Sc2VAsO8 [Amm2], biaxially strained by +2.25% in the (001) plane by rMS-RPBEl => theoretical electronic band gap 3.59 eV
NaCrHfTe4 [Cm], AFM, alternating (010) planes by HSE06 => total magnetic moment per atom 0.00 μ_B/atom
carbon ditelluride [P4_2/mnm] by LDA+SOC => directionally averaged hole effective mass (harmonic mean) 0.733 m₀
MoRuGe [P-6m2] by MACE-MPA-0 (machine-learned potential) => C44 45.67 GPa, Hill-averaged Poisson ratio 0.403, polycrystalline longitudinal sound velocity 6.181 km/s, transverse wave speed cT in a polycrystalline solid 2.490 km/s, Debye temperature ΘD from the average sound velocity 342.5 K
Cu4AlGa2BS8 [C2], -1.5% biaxial strain in the (001) plane by HSE06 => longest B bond length in the first coordination shell 1.957 angstrom
Mg6TiO8 [Fm-3m], +2% strain applied along the [001] axis by rigid-ion Morse (force field) => strain energy per atom 2.056 meV atom⁻¹, uniaxial stress (tension positive) 3.104 GPa
Zr2Pt3 [I4/mmm] by PBEsol => theoretical electronic band gap 0.00 eV
TiTa2Ge2 [P4/mbm] by SCAN => mean atomic volume 16.0 A^3/atom
Cd2ZnS2Se [P3m1], at 1.5 GPa by Stillinger-Weber (force field) => mean atomic volume 23.5 A^3/atom
C2F6Hg2O6S2 [P-1], 1.5 GPa by LDA => theoretical Eg^dir 3.431 eV
W3OsS4 [P-1] by PBEsol => frequency of the lowest Γ-point optical mode (negative values denote imaginary frequencies) 84.60 cm-1
Ca4FeNi2C5 [C2/m] by HSE06 (remark: not the ground state) => total magnetic moment per atom 0.23 μ_B/atom
Ga4In4As6BiSb [Pm] by MGGAC => DOS within ~0.4 eV of EF 0.044 states/eV per atom
RhCu11 [C2/m] by HSE06 => formation energy 0.00 eV/atom
SnGeSSe3 [P3m1], biaxially strained by +2.4% in the (0001) plane, cell otherwise fixed by SCAN => theoretical Eg^dir 0.598 eV
TiSn3S6Se2 [R-3m] by TASK => directionally averaged hole effective mass (harmonic mean) 0.855 m₀, median optical transition energy 5.162 eV
SrAu3Ga2 [P6/mmm] by PET-OMat-S (machine-learned potential) => bulk elastic modulus 72 GPa
WFe3Si2 [P4/mmm], at 3 GPa by r2SCAN => unit cell dimension a 2.709 angstrom, c-axis lattice parameter 8.959 angstrom, D_calc 10.29 g/cm³, ⟨dNN⟩ 2.376 angstrom, shortest W nearest-neighbour distance 2.620 angstrom, longest W bond length in the first coordination shell 2.709 angstrom
Ni3Fe2Co [Cm] by PBEsol => D_calc 8.989 g/cm³, ⟨dNN⟩ 2.431 angstrom, unit cell dimension a 7.882 angstrom, unit-cell parameter b 3.519 angstrom, c-axis lattice parameter 4.904 angstrom, β (conventional cell) 109.7 °
Hf2RuGe [P2_1/m] by PBEsol => frequency of the lowest Γ-point optical mode (negative values denote imaginary frequencies) 66.42 cm-1
MgTa3Fe8 [R3m] by MACE-MPA-0 (machine-learned potential) => C44 61.30 GPa, Hill-averaged Poisson ratio 0.334, polycrystalline longitudinal sound velocity 5.084 km/s, transverse wave speed cT in a polycrystalline solid 2.538 km/s, Debye temperature ΘD from the average sound velocity 358.2 K
Ti2Nb3CrN6 [P3m1] by MACE-MPA-0 (machine-learned potential) => formation energy -1.14 eV/atom
HgCd4Te5 [R3m] by Stillinger-Weber (force field) => frequency of the lowest Γ-point optical mode (negative values denote imaginary frequencies) 26.90 cm-1
Sr2Mo2CP2 [C2/m], biaxially strained by -1% in the (100) plane by MGGAC => DOS within ~0.2 eV of EF 0.615 states/eV per atom
Sc5Bi4S [I4/mmm] by PET-OMat-S (machine-learned potential) => frequency of the lowest Γ-point optical mode (negative values denote imaginary frequencies) 29.01 cm-1
Ta2Ni3 [P4/nmm], biaxially strained by -0.5% in the (001) plane by EAM (force field) (remark: doubtful: it relaxed to a cell whose proportions differ from the given one's by over 8%) => mean atomic volume 13.3 A^3/atom
RbNbH6 [Pmmm], 2.5 GPa by optB88-vdW => mean atomic volume 10.9 A^3/atom
Cs2Ca2PAs [Pmma] by PBEsol => mean atomic volume 34.7 A^3/atom
LiMnI4 [P2/m] by HSE06 => theoretical electronic band gap 0.00 eV
Mo3Rh [Pm-3n] by PBEsol (remark: without LO-TO splitting) => highest-frequency Γ mode without LO–TO splitting 280 cm-1
Co8Mn3FeGa4 [Pm-3m] by WC => theoretical electronic band gap 0.00 eV
La3FeGaS7 [P6_3], non-spin-polarized by PBEsol => mean atomic volume 21.3 A^3/atom [experiment: La3FeGaS7 (P63): volume = 22.52 Å³/atom (173 K, diffraction)]